Simulation summary

Crystal, Space group, System, Theory, Remark, Result, experiment
VNb4O12, #1, -, HISS, -, calculated ε(lowest unoccupied) − ε(highest occupied) 4.242 eV; maximum atom-resolved spin moment 0.821 Bohr magnetons, -
RhTeBr, -, "neutral Rh vacancy in a sheet, 36-atom cell", GGA-PBEsol, -, vertical height h between the lowest and highest atoms 5.043 angstrom; average outward displacement of the defect's nearest neighbors 0.029 angstrom; greatest distance moved by any host atom 0.183 angstrom, -
TiCoNiCu, #47, "Pt substituting for Ni (Pt_Ni), 1 in every 8 substituted", HSE06, -, electronic density of states near the Fermi level (within about 0.4 eV) 0.221 states/eV per atom, -
Pb4S2SeTe, #5, "neutral antisite Pb on the Te sublattice (Pb_Te), 32-atom host supercell, chemical potentials taken from the elemental phases", MACE-MPA-0 (machine-learned potential), -, E_f 1.87 eV, -
LaPd4Zn, #65, "neutral Zn vacancy (V_Zn), supercell of 36 atoms", optPBE-vdW, -, electronic density of states near the Fermi level (within about 0.4 eV) 0.413 states/eV per atom, -
cubic ruthenium diselenide, -, "neutral Se vacancy (V_Se), supercell of 24 atoms", HSE06@PBE, -, calculated largest gap near E_F 0.838 eV; calculated ε(lowest unoccupied) − ε(highest occupied) 0.838 eV, "undoped RuSe2 (Pa-3): band gap = 0.76 eV (single crystal, optical absorption)"
In3Ga2P4Sb, #8, -, MACE-MPA-0 (machine-learned potential), -, volume 25.9 Å³/atom, -
KSn2I5, #69, "Pb substituting for Sn (Pb_Sn), 1 in every 8 substituted", GGA-PBEsol, -, substitution energy -0.35 eV, -
NaAcPo2, R-3m, "(11-20) surface, 7.2 Å film", HSE06, -, calculated E_g (direct) 1.329 eV, -
ordered In0.5Ga0.5As(100) surface, #115, 6.2 Å thick film, GGA-PBEsol, -, ionization potential (IP) 4.85 eV, -
Pd7Ag5, #25, -, r²SCAN, -, electronic density of states near the Fermi level (within about 0.4 eV) 0.754 states/eV per atom, -
Ag2Se2S, C2/m, -, SG4, -, formation energy per atom 0.04 eV per atom, -
SrCl4(100) surface, #2, 10.2 Å thick film, PBEsol+D3(BJ), -, ionization potential (IP) 7.29 eV, -
Sc4Ga3Si, Pmm2, "neutral Si vacancy, 32-atom cell", r²SCAN, -, electronic density of states near the Fermi level (within about 0.4 eV) 0.743 states/eV per atom, -
Cu6InSn, P-6m2, -, GGA-PBEsol, -, C33 222.2 GPa; C44 54.61 GPa; isotropic Poisson ratio (VRH) 0.350; isotropic aggregate V_P 4.455 km s⁻¹; polycrystalline transverse sound velocity 2.141 km s⁻¹; Debye temperature (elastic) 299.2 K, -
Ta4VMn5(101) surface, #123, 11.7 Å thick film, HSE06, -, calculated E_gap 0.00 eV, -
MoCr(110) surface, #221, 6.3 Å thick film, r²SCAN, -, electronic density of states near the Fermi level (within about 0.2 eV) 1.112 states/eV per atom, -
SrRhSn(100) surface, #129, 9.0 Å thick film, GGA-PBEsol, -, work function 3.17 eV, -
G-phase MnAl12, -, "W substituting for Mn (W_Mn), 1 in every 4 substituted", rev-vdW-DF2, doubtful: it includes the strain energy of another functional's geometry, substitution energy 0.29 eV, -
IrRh6Co7, #156, "Cu substituting for Co (Cu_Co) (site 7 of 7), 14.3% Cu substitution", GGA-PBEsol, -, electronic density of states near the Fermi level (within about 0.4 eV) 1.258 states/eV per atom; spin polarisation of the electronic states near the Fermi level -8.25 %; net spin magnetic moment per cell 11.58 Bohr magnetons; maximum atom-resolved spin moment 1.804 Bohr magnetons, -
Pd8SnAs2, P-1, "(100) surface, 4.5 Å film", PET-MAD-S 1.6 (machine-learned potential), -, E_surf 1.22 J m-2, -
Ta2NbAl2, #127, -, TM, doubtful: it includes the strain energy of another functional's geometry, formation energy per atom -0.23 eV per atom, -
Ti5NbC3N3, #156, "neutral Ti vacancy (V_Ti) (site 4 of 5), supercell of 48 atoms", GGA-PBEsol, -, electronic density of states near the Fermi level (within about 0.4 eV) 0.307 states/eV per atom, -
NaGaGeS4, I-4, "Al substituting for Ge, 1 in 4", WC, -, net spin magnetic moment per cell 0.927 Bohr magnetons; maximum atom-resolved spin moment 0.078 Bohr magnetons, -
Ba2SrAu6, #191, -, HSE06, -, electronic density of states near the Fermi level (within about 0.2 eV) 0.274 states/eV per atom, -
BaSrSbCl, #160, -, LDA, doubtful, electron effective mass m* 0.42 m0, -
Zr2Ta2MoC5, #8, "Sn substituting for Ta (Sn_Ta) (site 1 of 2), 1 in every 6 substituted", mBEEF, -, electronic density of states near the Fermi level (within about 0.4 eV) 0.312 states/eV per atom, -
layered perovskite Sr2VO4, -, -, GGA-PBEsol, "doubtful: differences from other cells or methods may come from unequal k-meshes, smearings or other settings", maximum atom-resolved spin moment 0.563 Bohr magnetons, -
ScHfPt6, P4/mmm, -, HSE06, -, electronic density of states near the Fermi level (within about 0.4 eV) 0.350 states/eV per atom, -
alpha-zinc orthovanadate, -, -, r²SCAN+D3(BJ), -, formation energy per atom -2.15 eV per atom, -
In5Sn6, C2/m, -, PET-OMAD-S (machine-learned potential), doubtful: it relaxed to a cell whose proportions differ from the given one's by over 8%, lowest optical-branch frequency at the BZ center (negative for an imaginary mode) 19.68 cm^-1, -
MnFe4B2P, #69, "Cl substituting for P (Cl_P), 1 in every 4 substituted", HSE06, -, electronic density of states near the Fermi level (within about 0.4 eV) 0.297 states/eV per atom; spin polarisation of the electronic states near the Fermi level -27.72 %; net spin magnetic moment per cell 51.07 Bohr magnetons; maximum atom-resolved spin moment 3.111 Bohr magnetons, -